| compound | space group | method | result | experiment |
|---|---|---|---|---|
| O6 Pb1 Sr2 Ti1 | P4/mmm, no. 123 | mBJ | conduction-band effective mass 0.25 mₑ | - |
| fcc Ru | - | r2SCAN | average volume per atom 13.6 Å³ per atom | Ru (P63/mmc): volume = 13.55 Å³/atom (diffraction) |